Computed values

With DFT-PBEsol, we obtain for the (11-20) surface plane of SSeZn2 (R3m) (slab thickness = 5.8 Å) a valence band maximum below the vacuum level of 5.82 eV.

With hybrid DFT (HSE06), we obtain for the (0001) surface plane of β-tin nitride (slab thickness = 8.7 Å) a valence band maximum below the vacuum level of 6.40 eV. Experimentally, Sn3N4 (Fd-3m) has an ionisation energy of 5.9 eV (film).

With DFT-PBEsol, we obtain for the (100) surface plane of Pb4S2SeTe (C2/m) (slab thickness = 21.1 Å) a valence band maximum below the vacuum level of 5.13 eV.

Calculations on a sheet of Ga8Se7S with DFT-PBEsol yield a valence band maximum below the vacuum level of 5.95 eV.

Calculations on the (0001) surface plane of GaInO3 (R-3) (slab thickness = 19.1 Å) with DFT (r2SCAN) yield a valence band maximum below the vacuum level of 6.26 eV.

Calculations on the (11-20) surface plane of HgMgSeTe (R3m) (slab thickness = 6.7 Å) with WC yield a valence band maximum below the vacuum level of 5.35 eV.

With HSE06@PBE, we obtain for the (100) surface plane of Be2MgPb2S5 (C2/m) (slab thickness = 6.4 Å) a valence band maximum below the vacuum level of 5.82 eV.

Calculations on the (11-20) surface plane of AsBrCaCd (P-6m2) (slab thickness = 4.8 Å) with hybrid DFT (HSE06) yield a valence band maximum below the vacuum level of 5.32 eV.

With DFT-PBE, we obtain for the (100) surface plane of hafnium silicate (P-42_1m) (slab thickness = 4.5 Å) a valence band maximum below the vacuum level of 8.11 eV.

Calculations on a 2D sheet of HfSSe (P3m1) (1L) with HSE06@PBE yield a valence band maximum below the vacuum level of 6.20 eV.

Calculations on the (001) surface of moganite (SiO2) (C2/c) (13.7 Å film) with DFT-PBEsol yield a valence band maximum below the vacuum level of 6.76 eV. Experimentally, SiO2 (amorphous) has an ionisation energy of 9.4 eV.

Calculations on a (001)-oriented film of lithium iodide (approximately 15 Å thick, with Ag on the outermost Li sites) with DFT-PBEsol yield a valence band maximum below the vacuum level of 5.04 eV.

With DFT-PBE, we obtain for a 2D sheet of Pb2SSe a valence band maximum below the vacuum level of 4.48 eV.

With DFT (LDA), we obtain for a 2D sheet of boron nitride (P-6m2) (1L) a valence band maximum below the vacuum level of 6.12 eV.

Calculations on a 2D sheet of GaSeTeTl (R3m) (1L) with HSEsol (remark: doubtful) yield a valence band maximum below the vacuum level of 5.58 eV.

With DFT-PBE, we obtain for the (100) surface plane of PbFCl-type lanthanum oxychloride (slab thickness = 10.3 Å) a valence band maximum below the vacuum level of 5.62 eV.